At the PET-OMat-S (machine-learned potential) level, K4I2BrCl (space group I4/mmm) shows a Voigt–Reuss–Hill shear modulus of 6.10 GPa, a Hill-averaged Young's modulus of 15.98 GPa, a maximum phonon frequency at Γ (simulation cell) of 119.7 1/cm, a Poisson's ratio from the Hill-averaged bulk and shear moduli of 0.310, a longitudinal wave velocity of the polycrystalline aggregate of 2.715 km/s and a S-wave velocity of the polycrystalline material of 1.424 km/s.
According to DFT (LDA), the (110) HgPt$_2$Fe surface (space group #123) (6.1 Å thick layer) has a magnetic moment per atom of 0.95 μB/atom.
According to MACE-MPA-0 (machine-learned potential), Re$_{\mathrm{Mo}}$ in MoTiS$_4$ (space group #187) (site fraction 1/4) (remark: doubtful: it includes the strain energy of another functional's geometry) has a ΔE$_{sub}$ of 1.41 eV.
At the DFT (r2SCAN) level, K5Ca2P3 (space group I4/mmm) shows a V/N of 31.2 Å³ per atom.
According to DFT (PBEsol), a neutral Se-on-S antisite (site 2 of 3) in TaMoS3Se (space group P3m1) (24-atom cell) (remark: doubtful) has a density of states within about 0.4 eV of the Fermi energy of 0.345 states/eV per atom.
At the DFT (PBEsol) level, In$_2$CdSe$_3$S (space group #1) shows a formation energy of -0.55 eV atom⁻¹.
At the DFT (PBEsol) level, ordered Ga$_{0.5}$Al$_{1.5}$O$_3$ (space group #146) shows a unit cell dimension a of 4.832 Å, a c lattice constant of 13.12 Å, a mass density of 4.631 g/cm^3, a mean nearest-neighbour distance of 1.873 Å and an average distance from Al to its 6 nearest neighbors of 1.921 Å.
According to LAK, niobium diboride (space group #65) has a density of states within about 0.4 eV of the Fermi energy of 0.315 states/eV per atom.
At the DFT (r2SCAN) level, PtCoSi$_4$ (space group #166) shows a density of states within about 0.4 eV of the Fermi energy of 0.186 states/eV per atom.
According to DFT (PBEsol), VTa$_2$NbSe$_8$ (space group #2) (remark: not the ground state) has a formation energy of -0.65 eV atom⁻¹.
According to DFT (LDA), a sheet of GaB3N3As (space group Cm) (1 layer) has an energy of cleavage of 0.24 J m-2.
In experiments on bulk AlAs (F-43m), the band gap is 2.16 eV. According to HSE03, the (10$\bar{1}$0) wurtzite aluminium arsenide surface (space group #186) (6.9 Å thick layer) has a calculated band gap of 2.07 eV.